{"compound": "In₆GaP₇", "space_group": "No. 160", "method": "MACE-MPA-0 (machine-learned potential)", "remark": "without LO-TO splitting", "top zone-centre optical mode [cm-1]": 336}
{"compound": "hexagonal close-packed elemental silver", "system": "+2.4% biaxial strain in the (10-10) plane, other dimensions held", "method": "DFT-PBEsol", "remark": "without LO-TO splitting", "top zone-centre optical mode [cm-1]": 151}
{"compound": "Cd₂AsCl", "space_group": "No. 156", "system": "at 4.5 GPa", "method": "PBE+D3(BJ)", "remark": "without LO-TO splitting", "top zone-centre optical mode [cm-1]": 229}
{"compound": "CsI", "space_group": "Fm-3m", "system": "+3% biaxial strain in the (001) plane", "method": "LAK", "remark": "without LO-TO splitting", "top zone-centre optical mode [cm-1]": 75, "experimental value": "unstrained CsI (Pm-3m): highest zone-centre phonon 63.71 cm⁻¹ (measured phonon dispersion)"}
{"compound": "gallium(III) arsenide", "method": "DFT (LDA)", "remark": "without LO-TO splitting", "top zone-centre optical mode [cm-1]": 274, "experimental value": "highest zone-centre phonon 269.1 cm⁻¹ (polycrystal, 295 K, micro-Raman)"}
{"compound": "CuAu-type InMg", "system": "+2% biaxial strain in the (110) plane, other dimensions held", "method": "AM05", "remark": "without LO-TO splitting", "top zone-centre optical mode [cm-1]": 196}
{"compound": "ordered Ta₁.₅Nb₁.₅Pb", "space_group": "No. 25", "method": "MACE-MPA-0 (machine-learned potential)", "remark": "without LO-TO splitting", "top zone-centre optical mode [cm-1]": 152}
{"compound": "PbZnEr", "space_group": "No. 216", "method": "SevenNet-l3i5 (machine-learned potential)", "remark": "not the ground state; without LO-TO splitting", "top zone-centre optical mode [cm-1]": 154}
{"compound": "Zn₅CdS₅Se", "space_group": "No. 156", "method": "Stillinger-Weber (force field)", "remark": "without LO-TO splitting", "top zone-centre optical mode [cm-1]": 461}
{"compound": "TiSi", "space_group": "Cmmm", "method": "DFT-PBE", "remark": "without LO-TO splitting", "top zone-centre optical mode [cm-1]": 352}
{"compound": "Fe₂SrO₃", "space_group": "No. 65", "method": "CHGNet 0.3.0 (machine-learned potential)", "remark": "doubtful: it relaxed to a cell whose proportions differ from the given one's by over 8%; without LO-TO splitting", "top zone-centre optical mode [cm-1]": 519}
{"compound": "hexagonal titanium diboride", "system": "at 4 GPa", "method": "CHGNet 0.3.0 (machine-learned potential)", "remark": "without LO-TO splitting", "top zone-centre optical mode [cm-1]": 616}